PBEsol predicts that trigonal Hf$_{3}$ZrN$_{2}$S$_{2}$ in P3m1 (remark: without LO-TO splitting) has a top optical phonon of 555 cm-1.
r²SCAN predicts that VW in Cmme (on the lattice of TaW) has a mean distance to the nearest neighbour of 2.755 Å and a mean distance from the V site to its 14 nearest neighbours of 2.971 Å.
MACE-MPA-0 (machine-learned potential) gives orthorhombic Nb$_{3}$Al$_{5}$ intermetallic in Pmmm a bulk modulus of 155 GPa.
HSE06 predicts that Ca2MgAl2Se6 in P1 has an energy of formation of -1.38 eV/atom.
B3PW91 predicts that orthorhombic Si$_{2}$N$_{2}$O in Cmc2$_{1}$ (-3% biaxial strain in the (010) plane) has a computed smallest direct gap of 7.528 eV.
r²SCAN gives tetragonal strontium yttrium ruthenium silicide (SrYRu$_{2}$Si$_{2}$) in P4mm a resistivity times mean free path, ρλ (along c) of 19.54 10⁻¹⁶ Ω m².
EAM (force field) predicts that orthorhombic Ta$_{4}$Au intermetallic in Fmmm (-1% biaxial strain in the (010) plane) (remark: doubtful: it relaxed to a cell whose proportions differ from the given one's by over 8%) has a lowest optical phonon at the zone centre (negative if imaginary) of 27.91 cm⁻¹.
r²SCAN gives orthorhombic indium aluminum arsenide (InAl$_{2}$As$_{3}$) in Imm2 (-2.4% biaxial strain in the (001) plane) a lattice constant a of 4.008 Å, a lattice constant b of 12.03 Å, a lattice constant c of 5.955 Å, a density of 4.553 g/cm³, a mean distance to the nearest neighbour of 2.461 Å and a shortest distance from As to its first shell of neighbours of 2.429 Å.
r²SCAN gives orthorhombic Cs$_{4}$Cu$_{2}$AuAg intermetallic in Pmm2 a mean distance from Cu to its 2 nearest neighbours of 2.533 Å.
r2SCAN+D3(BJ) predicts that monoclinic hafnium tin platinum selenide (HfSnPt$_{2}$Se$_{8}$) in P2/m (+2.4% uniaxial strain along [100]) has a volume of 23.9 Å³/atom.
PBEsol+U predicts that trigonal magnesium zinc sulfide (MgZnS$_{2}$) in P3m1 (+3% uniaxial strain along [1-100]) has a volume of 20.8 Å³/atom.
MS-B86bl predicts that rhombohedral Ge$_{9}$Si in R3m (remark: doubtful: it includes the strain energy of another functional's geometry) has an energy of formation of 0.01 eV/atom.
PBEsol predicts that tetragonal Si$_{5}$C$_{3}$ in I$\bar{4}$2m has a volume of 12.4 Å³/atom.
HSE06 predicts that orthorhombic V$_{2}$BC in Amm2 has a volume of 8.4 Å³/atom.
LDA predicts that In2AlGa3As4Sb2 in Cm has a volume of 26.0 Å³/atom.
GFN1-xTB (tight binding) gives trigonal GeSiC in P3m1 (at 3 GPa) a volume of 15.0 Å³/atom.
HSE06+D3(BJ) gives trigonal Ti$_{2}$PtS$_{3}$Se$_{3}$ in P3m1 a volume of 19.3 Å³/atom.
rVV10 gives monoclinic Nb$_{3}$TeSe$_{8}$ in C2/m (remark: doubtful: the cell and its end members may not have kept one structure) an energy of mixing from TeSe2 and NbSe2 in the C2/m structure of 72.81 meV/atom.
HSE06 gives rhombohedral Rb$_{4}$SeTe in R$\bar{3}$m (-2.4% biaxial strain in the (11-20) plane) a computed band gap of 2.60 eV.
PBEsol predicts that orthorhombic cobalt silicide (CoSi) in Immm (remark: without LO-TO splitting) has a top optical phonon of 521 cm-1. In experiments on CoSi (B20 cubic, P213), the highest zone-centre phonon is 423.4 cm⁻¹ (single crystal, 40 K, inelastic neutron scattering).
r2SCAN+D3(BJ)-ATM gives KAgBr2 in P4/nmm a mean electron mass of 0.31 m_e.
DD-r2SCANH gives orthorhombic SiH$_{3}$I in Pmn2$_{1}$ (at 3 GPa) a computed band gap of 4.70 eV.
r²SCAN gives cubic YOH in F$\bar{4}$3m a mean electronic relative permittivity of 4.388, a long-wavelength refractive index (mean over directions) of 2.095 and a birefringence (extraordinary less ordinary index) of 0.000.
HSE06 predicts that tetragonal KHI$_{2}$ in I4/mcm has a volume of 36.1 Å³/atom.